{"formula": "bcc gallium", "sg": "Im3̄m", "xc": "GGA-PBEsol", "remark": "doubtful", "average volume per atom [A^3/atom]": 18.1, "experiment": "Ga (Cmcm): volume 18.68 Å³/atom (257 K, diffraction)"}